When Pb2 Se3 Sn2 Te1 (Pmmm, No. 47) is calculated with mBEEF, the volume per atom is 29.6 Å^3/atom.

We ran EAM (force field) on the Fe-Pd compound Fe2Pd (Fd-3m, No. 227) and found that its volume per atom is 12.8 Å^3/atom.

When CrB-type CaSi is calculated with TPSS, the volume per atom is 23.7 Å^3/atom. Experimentally, it has a volume of 24.22 Å³/atom (diffraction).

We ran HSEsol on the Nb-Pd compound Nb2Pd3 (Immm, No. 71) and found that its volume per atom is 15.3 Å^3/atom.

When rhombohedral LaAlO3 (R-3c) is calculated with MACE-MPA-0 (machine-learned potential), the volume per atom is 11.2 Å^3/atom. In experiments on LaAlO3 (R-3c), the volume is 11.05 Å³/atom (diffraction).

When Cu8Ge (I4/mmm) is calculated with SevenNet-0 (machine-learned potential), the volume per atom is 12.3 Å^3/atom.

We ran DFT (r2SCAN) on MgCd3SeTe3 (Pmm2) and found that its volume per atom is 33.0 Å^3/atom.

We ran DFT (r2SCAN) on gallium aluminum phosphide (GaAl5P6) (P-4m2, No. 115) (at 4 gigapascals) and found that its volume per atom is 19.6 Å^3/atom.

We ran SCAN+rVV10 on strontium zinc oxide (SrZnO2) (R-3m, No. 166) (at 6 gigapascals) and found that its volume per atom is 17.1 Å^3/atom. Experimentally, SrZnO2 (Pnma) at ambient pressure has a volume of 13.90 Å³/atom (diffraction).

We ran rMS-RPBEl on the Ta-Nb-Re compound Ta2NbRe (Fm-3m, No. 225) and found that its volume per atom is 16.7 Å^3/atom.

We ran r2SCAN+SOC on Ir3Rh (P4/mmm) and found that its volume per atom is 14.1 Å^3/atom.

When C2 Ge1 Si1 Ta4 (P-6m2, No. 187) is calculated with PET-OMat-S (machine-learned potential), the volume per atom is 14.1 Å^3/atom.

When potassium beryllium phosphide (KBeP) (P6_3/mmc, No. 194) is calculated with DFT-PBEsol, the volume per atom is 20.4 Å^3/atom.

We ran non-SCC DFTB (tight binding) on SiO2 (P21/c) (-1.6% biaxial strain in the (001) plane) and found that its volume per atom is 13.0 Å^3/atom. Experiment gives unstrained SiO2 (P3221) a volume of 12.55 Å³/atom (diffraction).

When the Mn-Pt compound Mn3Pt (R-3m, No. 166) is calculated with DFT-PBEsol, the volume per atom is 11.6 Å^3/atom. When Mn3Pt (Pm-3m) is measured, the volume is 14.08 Å³/atom (diffraction).

We ran revPBE0 on Al1 Cu1 In1 Li1 Te4 (I-4, No. 82) and found that its volume per atom is 30.7 Å^3/atom.

We ran SOGGA on barium aluminum niobium oxide (Ba2AlNbO6) (Fm-3m, No. 225) and found that its volume per atom is 12.4 Å^3/atom.

We ran DFT-PBEsol on yttrium silver germanide (YAgGe) (P6_3mc, No. 186) and found that its volume per atom is 20.4 Å^3/atom.

When calcium palladium bismuth oxide (CaPdBi2O6) (R3, No. 146) is calculated with MACE-MPA-0 (machine-learned potential), the volume per atom is 14.6 Å^3/atom.

When lithium gold antimonide (LiAuSb2) (C2/m, No. 12) is calculated with DFT (r2SCAN), the volume per atom is 22.2 Å^3/atom.

When titanium platinum indium antimonide (Ti2Pt2InSb) (I-42d, No. 122) is calculated with r2SCAN+SOC, the volume per atom is 19.7 Å^3/atom.

We ran Hartree-Fock+SOC on NaCl-type SnSe (uniaxially strained by -1.5% along [111]) and found that its volume per atom is 31.1 Å^3/atom. In the lab, unstrained SnSe (Fm-3m) shows a volume of 27.27 Å³/atom (diffraction).

When Cs4 Li2 Na2 Se3 Te1 (Fmm2, No. 42) (at 3 gigapascals) is calculated with WC, the volume per atom is 28.8 Å^3/atom.

We ran SCAN+rVV10 on SrMn2Sn2 (I4/mmm) and found that its volume per atom is 24.2 Å^3/atom.